formula & symmetry & case & functional & remark & result & measured \\
\hline
hexagonal ZnTi2N & P6_3/mmc & - & CHGNet 0.3.0 (machine-learned potential) & without LO-TO splitting & maximum zone-center phonon frequency (no LO-TO splitting) 355 1/cm & - \\
orthorhombic Al3Ga2P3As2 & Imm2 & under an applied pressure of 2 GPa & HSE06 hybrid DFT & - & theoretical E_g (direct) 2.209 eV & - \\
15R-zinc monosulfide & - & biaxial ε_∥ = +0.8%, (0001) plane & GGA-PBEsol & - & average volume per atom 19 Å^3/atom & unstrained ZnS (15-layer polytype, R3m): volume = 19.85 Å³/atom (diffraction) \\
orthorhombic GaY4N5 & Immm & - & HSE06 hybrid DFT & without LO-TO splitting & maximum zone-center phonon frequency (no LO-TO splitting) 632 1/cm & - \\
Sn3ZnO4 & Amm2 & -1% biaxial strain in the (001) plane & r²SCAN0 & - & theoretical electronic band gap 2.1 eV & - \\
tetragonal Cu2PdHf2 & I4/mmm & - & HSE03 & - & average volume per atom 17 Å^3/atom & - \\
cubic ordered MgS0.25Se0.75 & Pm-3m & -0.5% [001] uniaxial strain & GGA-PBEsol & - & minimum optical phonon frequency ω_min at the Γ point (imaginary modes negative) 79.49 1/cm; average ε_∞ 6.389; direction-averaged n(0) 2.528 & - \\
triclinic BeNa2GeSe3S & P1 & +1.5% (001) biaxial strain, out-of-plane dimension fixed & GGA-PBEsol & without LO-TO splitting & maximum zone-center phonon frequency (no LO-TO splitting) 530 1/cm & - \\
monoclinic Al2In3Sc3N8 & P2/m & -2% [010] uniaxial strain & r2SCAN meta-GGA & - & lattice parameter a 5.475 Å; cell parameter along the b axis 6.196 Å; length of lattice vector c 5.523 Å; crystal density 6.088 g cm⁻³; average nearest-neighbor distance ⟨d_NN⟩ 2.170 Å; minimum first-shell coordination distance d_min of Al 2.105 Å & - \\
hexagonal Ni2W & P6/mmm & - & GGA-PBEsol & without LO-TO splitting & maximum zone-center phonon frequency (no LO-TO splitting) 329 1/cm & - \\
Sc4InGaN6 & P2/m & - & rSCAN & doubtful: it includes the strain energy of another functional's geometry & ΔH_f -1.5 eV atom⁻¹ & - \\
tetragonal Ga2In5N7 & I-4m2 & - & PBEsol+D3(BJ) & doubtful: it includes the strain energy of another functional's geometry & ΔH_f -0.3 eV atom⁻¹ & - \\
Ga7AlN8 & P3m1 & - & HSE06 hybrid DFT & - & theoretical electronic band gap 3.4 eV & - \\
AlBN2 & P3m1 & at 4 GPa & TM & - & average volume per atom 8 Å^3/atom & - \\
wurtzite gallium monophosphide & P6_3mc & under an applied pressure of 2 GPa & GW (G0W0@PBE) & - & theoretical E_g (direct) 2.099 eV & GaP (P63mc): band gap = 2.19 eV (nanostructure, film, 10 K, photoluminescence excitation) \\
tetragonal BiMn2 & P4/nmm & - & GGA-PBEsol & not the ground state; without LO-TO splitting & maximum zone-center phonon frequency (no LO-TO splitting) 229 1/cm & - \\